Computed values

Calculations on CsCl-type CoTi with DFT-PBE yield a DOS within ~0.2 eV of EF of 0.954 states/eV per atom, a Fermi-surface average of vF of 3.368 10⁵ m/s, an arithmetic mean of the Voigt and Reuss shear moduli of 66.68 GPa, a Hill-averaged Young's modulus of 176.2 GPa, a c11 of 252.7 GPa and a c12 of 120.1 GPa. In experiments on it, the shear modulus is 54 GPa, the Young's modulus is 143 GPa, the C11 is 203 GPa (rectangular parallelepiped resonance) and the C12 is 129 GPa (rectangular parallelepiped resonance).